Calculated properties

Al4GeC2 [P21] | r²SCAN | volumetric mass density 2.96 g/cm³ | decomposition energy (negative if stable) 247 meV atom⁻¹ | E_coh per atom 4.68 eV per atom
C2 Mn10 N3 [I41md, tetragonal] | r²SCAN+rVV10 | volumetric mass density 6.26 g/cm³ | E_coh per atom 4.59 eV per atom | density of states at the Fermi energy 0.453 per eV per atom
Hf1 Sb1 Se6 Si1 [P-1, triclinic] | r²SCAN+rVV10 | volumetric mass density 5.55 g/cm³ | decomposition energy (negative if stable) 42 meV atom⁻¹ | E_coh per atom 4.11 eV per atom | density of states at the Fermi energy 0.19 per eV per atom
BaC2O4·H2O [C2/m, monoclinic] | r²SCAN+rVV10 | volume 11.4 Å^3/atom [experiment: volume 11.55 Å³/atom (293 K, diffraction)]
Ac1 O3 Ti1 [Pnma, orthorhombic] | r²SCAN+U | calculated direct gap Eg^dir 1.05 eV
N1 O2 Y1 Zr1 [C2/m, monoclinic] | r²SCAN | formation energy per atom -3.05 eV per atom
Pb2 S1 [P4/nmm, tetragonal] | r²SCAN+rVV10 | volume 27.8 Å^3/atom
Ag1 Co4 Zn5 [C2221, orthorhombic] | GGA-PBEsol | compression modulus 155 GPa
Al1 O4 W1 [P-1, triclinic] | HSE06 | calculated band-gap energy 1.74 eV
Ni1 S4 Sb2 [R-3m, rhombohedral] | r²SCAN+rVV10 | net magnetic moment μ 0.00 Bohr magnetons per atom
Mn2 Mo1 Ta1 [Fm-3m, cubic] | r²SCAN | volumetric mass density 11.80 g/cm³ | decomposition energy (negative if stable) 231 meV atom⁻¹ | E_coh per atom 4.89 eV per atom | density of states at the Fermi energy 0.62 per eV per atom
Al1 Fe1 In2 O6 [Pmmn, orthorhombic] | r²SCAN+U | calculated band-gap energy 2.66 eV